Computed values

| Formula | Symmetry | Case | Theory | Remark | Result | experiment |
|---|---|---|---|---|---|---|
| PdK2Br4 | P4/mmm, #123 | under uniaxial strain of +1% in the [001] direction | SCAN | - | electron band mass 0.78 m_e | - |
| AlGaN2 | P4/mmm, #123 | under uniaxial strain of -3% in the [001] direction | r²SCAN | without LO-TO splitting | highest Γ-point phonon frequency 744 1/cm | - |
| rock salt NaF | - | - | GGA-PBE | - | average volume per atom 13 Å³ per atom | volume 12.49 Å³/atom (341 K, diffraction) |
| VTaTiC2 | R3m, #160 | - | GGA-PBEsol | - | average volume per atom 11 Å³ per atom | - |